First-principles data

When cubic ZnRbCsSe in F-43m is calculated with DFT (r2SCAN), the density is 4.034 g/cm³, the mean distance to the nearest neighbour is 3.647 Å, the lattice constant a is 8.421 Å and the mean distance from the Se site to its 8 nearest neighbours is 3.647 Å.
When fluorite CaF2 (-0.75% uniaxial deformation along [111]) is calculated with DFT (LDA), the theoretical band gap is 7.37 eV. Experiment gives unstrained CaF2 (Fm-3m) a band gap of 12.0 eV (approximate value).
When orthorhombic PbMn2BaGe in Cmcm is calculated with DFT (r2SCAN) (remark: not the ground state), the density of states within about 0.4 eV of the Fermi level is 0.326 states/eV per atom, the spin polarisation near the Fermi level is 22.01 %, the highest zone-centre vibration of the computed cell is 217.4 cm⁻¹ and the largest spin moment on one atom is 4.135 μB.
When Ni3S in Cmcm is calculated with BEEF-vdW, the volume is 12.1 Å³ per atom.
We ran MACE-MPA-0 (machine-learned potential) on L12-ordered PtFe3 (-1.5% biaxial strain parallel to (111)) and found that its volume is 12.8 Å³ per atom. In the lab, unstrained PtFe3 (Pm-3m) shows a volume of 12.97 Å³/atom (diffraction).
We ran hybrid DFT (HSE06) on tetragonal Zn2Rh3Mo in P4/mmm (remark: doubtful: it includes the strain energy of another functional's geometry) and found that its formation energy is -0.42 eV per atom.
When rhombohedral SnMg2GeO6 in R3 is calculated with DFT-PBEsol, the formation energy is -2.22 eV per atom.
We ran BEEF-vdW on B11 AgTi (remark: without LO-TO splitting) and found that its highest zone-center phonon is 293 cm⁻¹.
We ran mBEEF on rhombohedral GaInAg2O4 in R-3m (periodic 1/1 multilayer) (remark: doubtful) and found that its hole mass (harmonic mean over directions) is 0.890 m_e.
We ran MS-B86bl on CsCl-type PdLi (+3% biaxial strain parallel to (111)) and found that its volume is 13.7 Å³ per atom. Experimentally, unstrained PdLi (Pm-3m) has a volume of 13.19 Å³/atom (diffraction).
When tetragonal Au2Sc2Sr3O5Se2 in I4/mmm is calculated with DFT (r2SCAN), the density is 6.858 g/cm³, the mean distance to the nearest neighbour is 2.388 Å, the lattice constant a is 4.127 Å, the lattice constant c is 28.00 Å and the mean distance from the Au site to its 4 nearest neighbours is 2.795 Å.
We ran PET-OMat-S (machine-learned potential) on monoclinic GeSi3 in P2/m (ε_biax = -1.5% in the (010) plane, all other strains zero) and found that its energy relative to the unstrained cell is 5.950 meV/atom and its mean in-plane stress, positive in tension is -3.126 GPa.
When orthorhombic NbW3 in Cmcm is calculated with r2SCAN+D3(BJ)-ATM+SOC, the density of states within about 0.2 eV of the Fermi level is 0.310 states/eV per atom.
When tetragonal AuPt5 in P4/mmm (-2.4% biaxial strain parallel to (001)) is calculated with BEEF-vdW, the density of states within about 0.2 eV of the Fermi level is 1.475 states/eV per atom and the mean in-plane stress, positive in tension is -5.085 GPa.
When LaRu2Si2N in I4/mmm is calculated with BEEF-vdW, the density of states within about 0.4 eV of the Fermi level is 0.380 states/eV per atom.
When monoclinic TiZrS6 in Pm is calculated with rVV10, the theoretical band gap is 0.65 eV.